Within r²SCAN, YSc2N3 (P-3m1) is found to have a V/N of 12.5 Å³ per atom.
Within HSE, AgMg$_{2}$GaTe$_{4}$ (I-4) is found to have a V/N of 32.3 Å³ per atom.
Within r²SCAN, LuPdSn (P-62m) is found to have a V/N of 20.8 Å³ per atom.
Within r2SCAN+D4, rhombohedral antimony tritelluride (no spin) is found to have a V/N of 33.1 Å³ per atom. Experimentally, Sb2Te3 (R-3m) has a volume of 31.97 Å³/atom (302 K, diffraction).
Rb$_{2}$Na$_{3}$InO$_{4}$ (Pnnm) was studied in HSE06+D3, where its V/N equals 16.6 Å³ per atom.
Ca$_{2}$Pt$_{3}$Sb$_{4}$ (I4/mmm) was studied in r²SCAN, where its V/N equals 23.4 Å³ per atom.
Ir$_{3}$Cu (Pm-3m) was studied in r²SCAN, where its V/N equals 13.7 Å³ per atom.
Within r²SCAN, chromium monophosphide (Pnma) is found to have a V/N of 13.9 Å³ per atom. As measured, it has a volume of 12.47 Å³/atom (diffraction).
SrCuSeF (P4/nmm) was studied in r²SCAN, where its V/N equals 18.1 Å³ per atom. When it is measured, the volume is 18.25 Å³/atom (diffraction).
In$_{2}$SnTe (I-42d) was studied in HSEsol, where its V/N equals 35.1 Å³ per atom.
MnNiAs (P-62m) was studied in r²SCAN, where its V/N equals 13.7 Å³ per atom.
Cu$_{2}$ZnSiSe$_{3}$S (Cm) was studied in HSE, where its V/N equals 20.6 Å³ per atom.
V$_{3}$Mn$_{2}$Ru (P4/mmm) was studied in OFR2, where its V/N equals 12.1 Å³ per atom.
Within r²SCAN, ε-silver vanadium oxide is found to have a V/N of 12.0 Å³ per atom. Experiment gives Ag2V4O11 (C2/m) a volume of 12.13 Å³/atom (diffraction).
PdBe$_{2}$ (Fddd) was studied in r²SCAN, where its V/N equals 10.3 Å³ per atom.
simple cubic barium bismuthate was studied in GGA-PBEsol, where its V/N equals 16.5 Å³ per atom. Experiment gives BaBiO3 (C2/m) a volume of 16.51 Å³/atom (diffraction).
MgZnTeSe (P3m1) was studied in r²SCAN, where its V/N equals 27.6 Å³ per atom.
Within HSE, CN (Pnnm) is found to have a V/N of 6.1 Å³ per atom.
NdIrGeSi (Cmcm) was studied in r²SCAN, where its V/N equals 19.4 Å³ per atom.
Within r²SCAN, K$_{2}$NaTiOF$_{5}$ (I4) is found to have a V/N of 14.3 Å³ per atom.
Within r²SCAN, Ti$_{4}$TaOs (C2/m) is found to have a V/N of 16.4 Å³ per atom.
BaLaF$_{5}$ (C2/c) was studied in r²SCAN, where its V/N equals 16.5 Å³ per atom.
Ba$_{2}$LuCuO$_{4}$ (P4/mmm) was studied in r²SCAN, where its V/N equals 18.6 Å³ per atom.
ZrFe$_{3}$Si$_{2}$ (C2/m) (no spin) was studied in r²SCAN, where its V/N equals 12.8 Å³ per atom.